Simulation summary

DFT-PBEsol gives the (0001) surface plane of K<sub>2</sub>NbCl<sub>6</sub> [P-3m1, No. 164] (11.3 Å thick film) an electron work function of 4.02 eV.
DFT-r2SCAN gives the (110) surface of TiNiAl2 [P4/mmm] (6.0 Å film) a density of electronic states g(E) within roughly 0.2 eV on either side of the Fermi level of 0.916 states/eV per atom.
r2SCAN+SOC gives a neutral Ge vacancy in Zr8Ge2C3N3 [P-3m1] (48-atom cell) a density of electronic states g(E) within roughly 0.4 eV on either side of the Fermi level of 0.313 states/eV per atom.
rVV10 gives CuSiO<sub>3</sub> [Pmma, No. 51] (remark: not the ground state) a calculated largest gap near E<sub>F</sub> of 1.247 eV and a calculated HOMO-LUMO energy gap ΔE<sub>HL</sub> of 0.461 eV. Experiment gives CuSiO3 (dehydrated dioptase, R-3) a band gap of 3.52 eV (powder, 300 K, UV-VIS reflectance).
r2SCAN+SOC predicts that Mg<sub>In</sub> in TiIrRhIn [I-4m2, No. 119] (1 in every 8 substituted) has an energy of substitution of -0.22 eV.
r2SCAN+SOC predicts that the (001) surface plane of Ca<sub>3</sub>Ir<sub>4</sub>Sn<sub>4</sub> [I-43m, No. 217] (8.0 Å thick film) has a density of electronic states g(E) within roughly 0.2 eV on either side of the Fermi level of 0.674 states/eV per atom.
GAM predicts that the (10-10) surface plane of SrCa<sub>2</sub>Te<sub>3</sub> [P-3m1, No. 164] (11.8 Å thick film) has an E<sub>vac</sub> − E<sub>VBM</sub> of 3.64 eV.
PET-OMat-S (machine-learned potential) gives GaGe<sub>2</sub>Bi [I-42d, No. 122] a lowest optical-branch frequency at the BZ center (negative for an imaginary mode) of 47.49 cm⁻¹.
optB88-vdW gives α-MoO3 [Pnma] a calculated largest gap near E<sub>F</sub> of 1.912 eV and a calculated HOMO-LUMO energy gap ΔE<sub>HL</sub> of 1.912 eV. Experiment gives it a band gap of 2.8 eV (powder, diffuse reflectance).
DFT-r2SCAN predicts that the (10-10) surface plane of Ca<sub>3</sub>Mg<sub>4</sub> [P6<sub>3</sub>/m, No. 176] (8.1 Å thick film) has a surface formation energy of 0.61 J/m2.
SCAN+rVV10 gives a neutral O vacancy (site 9 of 9) in La4Y2O9 [Cm] (30-atom cell) a calculated largest gap near E<sub>F</sub> of 2.938 eV and a calculated HOMO-LUMO energy gap ΔE<sub>HL</sub> of 0.939 eV.
mTASK predicts that VBr<sub>2</sub>I [Cmcm, No. 63] has a density of electronic states g(E) within roughly 0.4 eV on either side of the Fermi level of 0.317 states/eV per atom, an electron spin polarization in an energy window around E<sub>F</sub> of 99.26 % and a maximum local spin moment of 2.237 μ_B.
r2SCAN+rVV10 predicts that CoHfF<sub>6</sub> [Fm-3m, No. 225] has a maximum local spin moment of 2.711 μ_B.
DFT (LDA) gives the (001) surface plane of ordered In<sub>0.5</sub>Al<sub>0.5</sub>Se [C2/c, No. 15] (7.4 Å thick film) an E<sub>vac</sub> − E<sub>VBM</sub> of 5.13 eV.
DFT-HSE06 gives Ga<sub>B</sub> (site 2 of 3) in hP12-WB<sub>2</sub> (1 in every 32 substituted) a density of electronic states g(E) within roughly 0.4 eV on either side of the Fermi level of 0.223 states/eV per atom.
DFT-r2SCAN predicts that the (100) surface plane of Ti<sub>2</sub>PdZn [I4/mmm, No. 139] (5.8 Å thick film) has a surface formation energy of 1.75 J/m2.